| Compound | Space group | System | Functional | Remark | Result | expt. |
|---|---|---|---|---|---|---|
| Fe₃Ir₄ | I4/mmm | - | PBEsol+DMFT | - | largest persistent d-electron local moment in the paramagnet 1.374 Bohr magnetons; maximum equal-time d-shell moment 2.208 Bohr magnetons; mass enhancement m*/m 2.405 | - |
| La₂SbSe | P4/mmm | - | r²SCAN | - | average DOS within approximately ±0.4 eV of the Fermi level 0.462 states/eV per atom; energy relative to the R-3m ordering 13.39 meV/atom | - |
| Mg₂In₂Se₃Te₂ | P-3m1 | fixed Mg₂In₂S₃Te₂ cell | rev-vdW-DF2 | - | m_h* (harmonic average over directions) 0.237 m0 | - |
| Ba2Pd4AuBi3 | P-4m2 | - | SevenNet-l3i5 (machine-learned potential) | - | mean atomic volume 26.2 Å^3/atom | - |
| TiFe₄Al₈ | I4/mmm | under 5 GPa pressure | r²SCAN | doubtful | polycrystalline shear wave velocity 4.641 km/s; θ_D from elastic constants 644.8 K | - |
| Mn₅CoNi | R3m | (0001) plane strained biaxially by +2% | LDA | - | average DOS within approximately ±0.2 eV of the Fermi level 1.505 states/eV per atom | - |
| RhCu₅ | R32 | - | r²SCAN+rVV10 | - | formation enthalpy 0.03 eV/atom | - |
| BaSr₄Sc | Amm2 | - | optB88-vdW | - | formation enthalpy 0.21 eV/atom | - |
| L10-ordered PtFe | - | - | LDA | not the ground state | average DOS within approximately ±0.4 eV of the Fermi level 1.272 states/eV per atom; maximum local spin moment 2.641 Bohr magnetons | ordered moment 2.8 μB (for Fe, by neutron diffraction, on a bulk sample) |
| HfTi₂SnS₈ | P3m1 | under 2 GPa pressure | B3PW91 | - | calculated band gap E_g 1.49 eV | - |
| orthorhombic cesium lead tribromide | - | (010) plane strained biaxially by -1.5% | r²SCAN | - | d_max from Pb to its first coordination shell 3.221 Å; relative change in the (010) interplanar spacing 1.316 % | - |
| FePt₄Pd₃ | I4/mmm | - | r²SCAN-L | - | average DOS within approximately ±0.2 eV of the Fermi level 0.987 states/eV per atom; spin polarisation in the vicinity of the Fermi level -20.98 %; maximum local spin moment 3.336 Bohr magnetons | - |
| InMnGaCl₆ | P312 | AFM, alternating (10-11) planes | vdW-DF-C09 | - | net magnetic moment μ 0.00 μB per atom | - |
| MgY₂ | I4/mmm | (100) plane strained biaxially by +0.75% | r²SCAN | - | lattice parameter c 12.71 Å; calculated density 3.736 g/cc; average nearest-neighbor distance ⟨d_NN⟩ 3.290 Å; shortest bond length from Y to its first coordination sphere 3.290 Å; d_max from Y to its first coordination shell 3.876 Å; relative change in the (100) interplanar spacing -0.666 % | - |
| Ti₅Cr | Cmmm | sheared by +1.5% between the [001] and [010] axes | PBEsol | - | average DOS within approximately ±0.2 eV of the Fermi level 1.296 states/eV per atom; E_strained − E_unstrained 0.463 meV/atom; τ 0.649 GPa | - |
| Ti₂NbTe₄ | C2/m | - | PBEsol | - | formation enthalpy -0.62 eV/atom | - |
| BaIn₂O₄ | R-3m | - | r²SCAN+rVV10 | - | mean atomic volume 17.1 Å^3/atom | BaIn2O4 (P21/c): volume 14.68 Å³/atom (diffraction) |
| B₂AsN | P-4m2 | - | MACE-MPA-0 (machine-learned potential) | doubtful: it relaxed to a cell whose proportions differ from the given one's by over 8% | Hill-averaged shear modulus G_H 141.6 GPa; isotropic Young's modulus in the Voigt–Reuss–Hill (VRH) scheme 356.4 GPa; C11 359.6 GPa; C12 142.3 GPa; C13 194.7 GPa; C33 477.3 GPa | - |
| CdMoF6 | R-3 | -0.8% biaxial strain in the (0001) plane | PBEsol | - | mean atomic volume 15.2 Å^3/atom | - |
| BaPtIrSi₂ | I-4m2 | fixed BaPtIrGe₂ cell | MS0 | - | average DOS within approximately ±0.2 eV of the Fermi level 0.382 states/eV per atom | - |
| Ca₃CoNb₂O₉ | P-3m1 | - | r²SCAN | doubtful: the run may have ended in a false, metastable or unconverged electronic or spin state | calculated band gap E_g 0.00 eV | - |
| SrCaInN | Cmcm | - | HSE06 | - | calculated band gap E_g 0.00 eV | - |
| Zn₅HgS₆ | P1 | - | PBEsol+D3(BJ) | - | m_h* (harmonic average over directions) 0.504 m0 | - |
| CdAl₄SbAs₃Se | Pm | - | r²SCAN | doubtful | m_e* 0.15 m0 | - |
| iron(II) pyrophosphate | P2₁/c | - | r²SCAN | - | mean atomic volume 11.0 Å^3/atom | volume 10.37 Å³/atom (296 K, diffraction) |
| HgGeO3 | R-3c | - | PBEsol | - | formation enthalpy -1.09 eV/atom | - |
| Zn₂Cd₃S₃Se₂ | R3m | - | r²SCAN | - | mean atomic volume 24.3 Å^3/atom | - |
| Bi₆O₈Se | R-3 | fixed Bi₆O₈S cell | evGW0@r²SCAN | - | threshold energy for strong absorption (10 per micrometer) 3.346 eV; reflectance at 589 nm 21.23 %; real refractive index (589 nm) 2.709; extinction coefficient k at 589 nm 0.000; real refractive index (193 nm) 2.059; extinction coefficient k at 193 nm 1.706 | - |
| La4As2SbBi | P2/m | - | r²SCAN | - | unit-cell parameter a 7.816 Å; b lattice parameter 4.513 Å; lattice parameter c 7.872 Å; calculated density 6.566 g/cc; average nearest-neighbor distance ⟨d_NN⟩ 3.161 Å; conventional unit-cell parameter β 109.3 deg | - |
| Cr₃B₄ | Immm | - | r²SCAN-L | - | average DOS within approximately ±0.2 eV of the Fermi level 0.657 states/eV per atom | - |
| RbNaSc₂S₄ | P-6m2 | - | PET-MAD-S 1.6+D3(BJ) (machine-learned potential) | - | Hill-averaged shear modulus G_H 33.47 GPa; isotropic Young's modulus in the Voigt–Reuss–Hill (VRH) scheme 83.38 GPa; C11 108.9 GPa; C12 31.32 GPa; C13 26.64 GPa; C33 104.8 GPa | - |
| Cs₃TeO₃F₃ | R3 | - | SevenNet-l3i5 (machine-learned potential) | - | mean atomic volume 22.5 Å^3/atom | - |